Crystal & Space group & System & Theory & Remark & Result & experimental value \\
\hline
tetragonal CsP3Zn4 & P4/mmm, #123 & +2.4% uniaxial strain along [001], other dimensions held & r²SCAN & - & energy relative to the unstrained cell 1.957 meV/atom; uniaxial stress, positive in tension 1.422 GPa & - \\
rhombohedral Hf2LaNaO6 & R3, #146 & - & GGA-PBEsol & - & density 7.733 g/cm³; mean distance to the nearest neighbour 2.120 Å; lattice constant a 5.700 Å; mean distance from Hf to its 6 nearest neighbours 2.077 Å & - \\
monoclinic BrI2Lu & P21/m, #11 & -0.75% biaxial strain in the (010) plane & r2SCAN+D3(BJ) & - & volume 36.3 Å³ per atom & - \\
orthorhombic dicopper tin trisulfide (Cu2SnS3) & Imm2, #44 & +2% biaxial strain in the (001) plane & PBEsol+D3(BJ) & - & density of states within about 0.2 eV of the Fermi level 0.077 states/eV per atom & - \\
triclinic ordered BeZn1.5Cd0.5SeSTe & P1, #1 & - & AK13 & doubtful & hole mass (harmonic mean over directions) 0.620 m_e & - \\
TiRuAl2 & F-43m & at 8 GPa & B1WC & - & lowest optical phonon at the zone centre (negative if imaginary) 220.8 cm⁻¹ & - \\
orthorhombic Ga2MnReSi2 & Imma, #74 & - & r²SCAN & - & density 9.323 g/cm³; mean distance to the nearest neighbour 2.501 Å; lattice constant a 4.415 Å; lattice constant b 4.419 Å; lattice constant c 15.95 Å; mean distance from Re to its 14 nearest neighbours 2.745 Å & - \\
tetragonal AgGeInO4 & I-4, #82 & - & GGA-PBEsol & - & volume 16.2 Å³ per atom & - \\
hexagonal AsC2Hf4S & P-6m2, #187 & - & r²SCAN & - & density of states within about 0.2 eV of the Fermi level 0.330 states/eV per atom & - \\
tetragonal AgIr10Ni & I4/mmm, #139 & - & TM & - & density of states within about 0.4 eV of the Fermi level 1.011 states/eV per atom & - \\
AuAgIn3Sn & Pmm2 & at 4.5 GPa & r²SCAN & - & density of states within about 0.2 eV of the Fermi level 0.340 states/eV per atom & - \\
SrPtGa & P63/mmc & - & SevenNet-l3i5 (machine-learned potential) & - & volume 24.9 Å³ per atom & - \\
Pb3O4 & P21/c & on the lattice of Sn3O4 & rVV10 & - & mean distance to the nearest neighbour 2.204 Å; mean distance from the Pb site to its first shell of neighbours 2.228 Å & - \\
trigonal Ag3Al6Zn & P-3m1, #164 & - & LAK & doubtful & density of states within about 0.2 eV of the Fermi level 0.265 states/eV per atom & - \\
tetragonal KNa2O4V & I-42m, #121 & at 2.5 GPa & vdW-DF3-opt2 & - & lowest optical phonon at the zone centre (negative if imaginary) 143.1 cm⁻¹ & - \\
trigonal ordered Sc0.25Ga0.25Al0.5N & P3m1, #156 & - & GGA-PBEsol & - & static dielectric constant 10.7 & - \\
tetragonal F4O2Rb2Te & I4/m, #87 & -2.4% uniaxial strain along [001] & r²SCAN & - & mean transverse strain 0.601 % & - \\
cubic SrZn5 & F-43m, #216 & - & HSE & - & volume 19.8 Å³ per atom & SrZn5 (Pnma): volume = 19.59 Å³/atom (diffraction) \\
Rb2KTeH & P4/mmm & +3% uniaxial strain along [100] & SG4 & - & theoretical band gap 2.34 eV & - \\
rhombohedral AcF6Sc & R-3m, #166 & at 8 GPa & GGA-PBEsol & - & lowest optical phonon at the zone centre (negative if imaginary) -116.3 cm⁻¹; mean electronic relative permittivity 2.820; long-wavelength refractive index (mean over directions) 1.679; birefringence (extraordinary less ordinary index) 0.037 & - \\
monoclinic CdMgTe7Zn5 & Cm, #8 & - & GW (G0W0 from r2SCAN) & - & theoretical band gap 2.40 eV & - \\
tetragonal CdS4Sn3 & P4/mmm, #123 & - & PET-OMat-S (machine-learned potential) & - & formation energy -0.43 eV per atom & - \\
Heusler AlCo2Nb & Fm-3m, #225 & +3% shear strain between [001] and [110] & PET-OMat-S (machine-learned potential) & - & lowest optical phonon at the zone centre (negative if imaginary) 194.7 cm⁻¹ & - \\
orthorhombic CGe5PbSi & Pmm2, #25 & - & BEEF-vdW & - & theoretical band gap 0.00 eV & - \\